First-principles data

CdBr₂ (space group #186)
functional: HSE06
calculated minimum vertical gap between the valence and conduction bands: 4.06 eV
observed: CdBr2 (R-3m): band gap 4.5 eV

LiAg₂TaTe₄ (space group #23)
functional: r²SCAN+rVV10
calculated minimum vertical gap between the valence and conduction bands: 1.48 eV

Sr₂Mn₂BiAs₃ (space group #8)
functional: r²SCAN
magnetic moment per atom: 0.00 μ_B/atom

Li₂MnF₆ (space group #136)
functional: r²SCAN+U
V/N: 10.1 Å³ per atom
observed: Li2MnF6 (P-3m1): volume 10.44 Å³/atom (diffraction)

Cs₄Au₃F (space group #119)
functional: r²SCAN+rVV10
V/N: 36.1 Å³ per atom

Gd₆PtAu₂ (space group #189)
functional: PBE
formation energy from the elements: -0.64 eV/atom

CoInO₃ (space group #161), non-spin-polarized
functional: PBE
calculated minimum vertical gap between the valence and conduction bands: 0.40 eV

LiSiB (space group #186)
functional: r²SCAN
V/N: 10.3 Å³ per atom